First-principles data

When In2Ga2SSe3 (P3m1, no. 156) is calculated with PBE+D3(BJ), the C13 is 10.88 GPa, the C33 is 37.48 GPa and the C44 is 8.85 GPa.
When NbTaO4 (Cmmm, no. 65) is calculated with DFT (PBE), the density is 7.789 g/cm³, the average nearest-neighbor distance is 2.031 angstrom, the a-axis length is 7.029 angstrom, the unit cell dimension b is 7.036 angstrom, the c-axis lattice parameter is 2.913 angstrom and the mean distance d_avg of the 6 nearest atoms from the Ta site is 2.049 angstrom.
When HfZrS2Se2 (P-3m1, no. 164) (uniaxial strain ∥ [1-100]: +3%, transverse dimensions constant) is calculated with MACE-MPA-0+D3(BJ) (machine-learned potential) (remark: without LO-TO splitting), the highest phonon wavenumber at q = 0 (without LO–TO splitting) is 303 cm⁻¹.
We ran RPBE on ZrTiMo2Si4 (Pmm2) (remark: doubtful: it includes the strain energy of another functional's geometry) and found that its formation energy is -0.3 eV atom⁻¹.
We ran PET-MAD-S 1.6 (machine-learned potential) on Zr4Hf3N7 (C2/m, no. 12) and found that its mean atomic volume is 12 Å^3/atom.
We ran DFT (PBE) on NaZnHCl2 (Pmmm, no. 47) (external pressure of 15 GPa) and found that its calculated min. direct gap is 3.507 eV.
We ran PBE+D3(BJ) on Ga4TeSe2S (R3m, no. 160) ((0001) in-plane biaxial strain of +2.4%, no out-of-plane cell relaxation) and found that its average nearest-neighbor distance is 2.490 angstrom, its distance from gallium to the closest atom in its first coordination shell is 2.444 angstrom and its longest Ga bond length in the first coordination shell is 2.631 angstrom.
When In3Al2P3As2 (Cm, no. 8) (-0.75% biaxial strain parallel to (001)) is calculated with DFT (PBEsol), the longest Al bond length in the first coordination shell is 2.449 angstrom and the strain along the (001) plane normal is 0.678 %.
When rutile FeF2 is calculated with HSE06 hybrid DFT, the net spin moment is 0.0 μB per atom. Measurements on FeF2 (amorphous) find a saturation moment per atom of 1.3 μB (film, approximate; saturated at high field, below 21 K, magnetization).
When YSc2InN4 (I4/mmm, no. 139) is calculated with DFT (PBE), the effective mass of electrons is 0.33 m_e.
We ran DFT (PBEsol) on AuB3O6 (C2, no. 5) (at the lattice parameters of LaB3O6) and found that its DOS near EF (about ±0.2 eV) is 0.419 states/eV per atom.
When cubic perovskite SrHfO3 is calculated with DFT (PBEsol) (remark: doubtful), the lowest zone-center optical phonon frequency (negative if imaginary) is -33.14 cm⁻¹.
We ran DFT (PBE) on Ir2Pd (I4/mmm) (-3% uniaxial strain along [001]) and found that its DOS near EF (about ±0.2 eV) is 1.261 states/eV per atom, its strain energy Es is 10.36 meV/atom and its applied uniaxial stress (σ > 0 for tension) is -7.797 GPa.
We ran DFT-LDA on cubic perovskite LaMnO3 (external pressure of 9 GPa) and found that its calculated energy gap is 0.0 eV. In the lab, LaMnO3 (orthorhombic perovskite, Pnma) at ambient pressure shows a band gap of 1.3 eV.
When wurtzite AlN (P63mc) is calculated with MACE-MPA-0 (machine-learned potential), the Voigt–Reuss–Hill shear modulus is 107.5 GPa, the Young's modulus (Voigt–Reuss–Hill average) is 267.8 GPa, the C11 is 360.7 GPa, the C12 is 133.0 GPa, the C13 is 90.22 GPa and the C33 is 262.5 GPa. Experimentally, it has a shear modulus of 131 GPa, a Young's modulus of 350 GPa (hexagonal, ceramic), a C11 of 410 GPa (wurtzite, 300 K), a C12 of 148.4 GPa (wurtzite), a C13 of 99 GPa and a C33 of 387.6 GPa (wurtzite).
We ran LDA (VWN) on Fe2CoNi (R3m) and found that its calculated energy gap is 0.0 eV.
When zinc-blende BP (F-43m, no. 216) (uniaxial strain ∥ [111]: -1.5%, transverse dimensions constant) is calculated with PET-OMat-S (machine-learned potential), the strain energy Es is 3.102 meV/atom and the applied uniaxial stress (σ > 0 for tension) is -5.772 GPa.
We ran DFT (PBEsol) on Hf2Ta2NbC5 (R-3m) (-1% biaxial strain in the (0001) plane) and found that its strain along the (0001) plane normal is 0.656 %.
When Ta3SbO10 (Pmm2, no. 25) is calculated with DFT (PBEsol), the formation energy is -2.5 eV atom⁻¹.
When Cd2SeTe (P-4m2, no. 115) ((001) in-plane biaxial strain of +3%, no out-of-plane cell relaxation) is calculated with optB88-vdW (remark: without LO-TO splitting), the highest phonon wavenumber at q = 0 (without LO–TO splitting) is 140 cm⁻¹.
When YSc2In2N5 (Imm2, no. 44) (-2% biaxial strain parallel to (001)) is calculated with HSE06 hybrid DFT, the calculated energy gap is 1.9 eV.
We ran DFT (PBEsol) on HgPbSe2 (P4/mmm, no. 123) and found that its formation energy is -0.3 eV atom⁻¹.
When P2S3 (C2/m) is calculated with DFT (PBE) (remark: doubtful: it includes the strain energy of another functional's geometry), the formation energy is 0.0 eV atom⁻¹. Measurements on P2S3 (phase not stated) find a formation enthalpy of -19.2 kcal/mol (relative to white phosphorus).
We ran PBE+U on AuCoSnF7 (Cmcm, no. 63) and found that its mean atomic volume is 14 Å^3/atom.